Formula & Symmetry & System & Method & Remark & Result & measured \\
\hline
cubic ZrCu3S4 & P-43m, #215 & - & HSE12s+SOC & - & volume 22.9 Å³/atom & - \\
tetragonal Mg3BN3 & P4/mmm, #123 & +1.2% uniaxial strain along [110] & MS1 & - & volume 10.8 Å³/atom & unstrained Mg3BN3 (P63/mmc): volume 12.46 Å³/atom (diffraction) \\
LaCuAl3 & I4mm & on the lattice of LaAuAl3 & optB88-vdW & - & D(E) averaged from about 0.2 eV below to about 0.2 eV above EF 0.312 states/eV per atom & - \\
rhombohedral CdBi2HfO6 & R3, #146 & - & LDA & doubtful: it includes the strain energy of another functional's geometry & formation energy -2.19 eV per atom & - \\
orthorhombic GeTiO4 & Pmmm, #47 & - & LDA & - & theoretical minimum vertical band gap 1.304 eV & - \\
Co2FeSi & Fm-3m & -2.4% uniaxial strain along [001] & OFR2 & - & D(E) averaged from about 0.2 eV below to about 0.2 eV above EF 0.750 states/eV per atom; average vF 2.966 10⁵ m/s; DOS spin polarization near EF -55.91 %; largest single-site spin moment (m_max) 2.854 Bohr magnetons; E(ε) − E(0) 3.811 meV atom⁻¹; uniaxial stress (+ tensile, − compressive) -4.460 GPa & unstrained Co2FeSi (L2_1 full Heusler, Fm-3m): ordered moment 2.6 μB (for Fe, 300 K, XMCD at L2) \\
trigonal TaMo2SiC4 & P3m1, #156 & - & PBEsol & - & bulk modulus B 219 GPa & - \\
orthorhombic ScCoC2 & Amm2, #38 & - & HSE06 & - & volume 10.3 Å³/atom & - \\
cubic CrSe2 & Pa-3, #205 & - & HSE06 & - & magnetic moment 0.69 μ_B/atom & - \\
BaSr2In & I4/mmm & - & HISS & - & D(E) averaged from about 0.2 eV below to about 0.2 eV above EF 0.693 states/eV per atom; Hill-averaged shear modulus GH 10.25 GPa; isotropic Young's modulus in the Voigt–Reuss–Hill (VRH) scheme 25.22 GPa; elastic constant C11 31.66 GPa; elastic constant C12 5.82 GPa; elastic constant C13 11.89 GPa & - \\
tetragonal CuAl2PS2 & I-4m2, #119 & - & HSE06 & - & electron effective mass 0.40 m0 & - \\
SrPbMg2O2S2 & P3m1 & - & rVV10 & - & electron effective mass 0.36 m0 & - \\
hexagonal GaN & - & +3% biaxial strain in the (11-20) plane, other dimensions held & HSE06 & - & theoretical energy gap 2.62 eV & unstrained GaN (P63mc): band gap 3.34 eV \\
hexagonal Ni3In2Bi & P-6m2, #187 & - & r2SCAN & - & cell length a 5.315 angstrom; cell parameter along the c axis 4.362 angstrom; mass per unit volume 9.567 g/cm³; ⟨dNN⟩ 2.640 angstrom & - \\
YRhNiIn & Imm2 & - & HSE06 & doubtful: it relaxed to a cell whose proportions differ from the given one's by over 8% & D(E) averaged from about 0.4 eV below to about 0.4 eV above EF 0.483 states/eV per atom & - \\
tetragonal RhGa2In & I-4m2, #119 & - & HISS & - & volume 16.2 Å³/atom & - \\